Simulation summary

Crystal & Space group & System & measured & Functional & Remark & Computed band gap [eV] \\
\hline
WSiC$_2$ & R3m & - & - & optB88-vdW & - & 0.00 \\
hexagonal WSi2 & P6222 & -1.5% biaxial strain in the (0001) plane & WSi2 (hexagonal, P6222): band gap = 0.4 eV (film, thermal gap from intrinsic region above 800 K, metastable phase, sheet resistivity vs temperature) & PBE & doubtful: the gap is so narrow that the bands may be crossed or inverted & 0.11 \\
CdZnS2 & P3m1 & - & - & HSE06@PBE & - & 2.42 \\
NiHfGe$_2$ & Pmc2$_1$ & - & - & PBE & - & 0.00 \\
MoWS$_3$Se & P3m1 & under biaxial strain of -1.5% in the (0001) plane, other dimensions fixed & - & HSE06@PBE & - & 1.21 \\
Ruddlesden-Popper Sr2TiO4 & I4/mmm & at 15 GPa & Sr2TiO4 (I4/mmm) at ambient pressure: band gap = 3.5 eV (powder, UV-Vis against BaSO4) & HSE06 & - & 3.62 \\
SbTaC$_2$ & R3m & - & - & HSE03 & - & 1.01 \\
ordered In$_{0.5}$Ga$_{0.5}$As & R$\bar{3}$m & constrained to the InGaSb$_2$ lattice & In0.5Ga0.5As (alloy, F-43m): band gap = 0.72 eV (polycrystal, 300 K, direct, n = 5e16 to 2.5e18 cm-3, photoconductivity) & PBEsol & - & 0.00 \\
Al2PAs & Cm & - & - & HSE06@PBE & - & 2.12 \\
GeSi$_2$N$_4$ & P2$_1$/m & - & - & HSE06@PBE & - & 5.00 \\
ordered ZnS$_{0.5}$Se$_{0.5}$ & R3m & - & - & PBEsol & - & 1.45 \\
ordered Ge$_{0.25}$Si$_{0.75}$ & Pmc2$_1$ & +6.75% shear deformation between [001] and [100] & - & HSE06 & - & 0.65 \\
InAuCs$_2$Br$_6$ & Fm$\bar{3}$m & constrained to the Cs$_2$AgInBr$_6$ lattice & - & PBEsol & - & 0.00 \\
Si$_6$Ge$_5$Sn & Cm & +3% shear deformation between [010] and [100] & - & GLLB-SC & - & 0.45 \\
Co2P & Fm-3m & - & - & PBEsol & - & 0.00 \\
AlB$_2$As$_3$ & P$\bar{3}$m1 & - & - & PBE+D3 & - & 0.00 \\
V$_3$Al$_3$N$_8$ & P$\bar{6}$ & under uniaxial strain of -1.6% in the [1$\bar{1}$00] direction & - & PBE & - & 0.00 \\
ZrSiC2 & P3m1 & - & - & HSEsol & - & 1.06 \\
V$_3$HfSi$_4$ & Pm & - & - & r2SCAN & - & 0.00 \\
tausonite (TiSrO$_3$) & - & under an applied pressure of 12 GPa & TiSrO3 (Pm-3m) at ambient pressure: band gap = 3.2 eV (298 K) & GW (G₀W₀@PBE) & - & 3.40 \\
rock salt MgS & - & under uniaxial strain of -1.5% in the [001] direction & - & HSEsol & - & 3.70 \\
MgSiN$_2$ & P3m1 & - & MgSiN2 (wurtzite-type superstructure, orthorhombic, Pna21): band gap = 5.6 eV (powder, X-ray absorption and emission spectroscopy) & HSE03 & - & 2.71 \\
γ-GaSe & R3m & +3% biaxial strain in the (0001) plane, other dimensions held & unstrained GaSe (R3m): band gap = 2.0 eV & PBE+D3(BJ) & - & 0.26 \\
Al$_3$GaMg$_2$O$_8$ & C2/m & -1.6% biaxial strain parallel to (100) & - & HSE06@PBE & - & 5.69 \\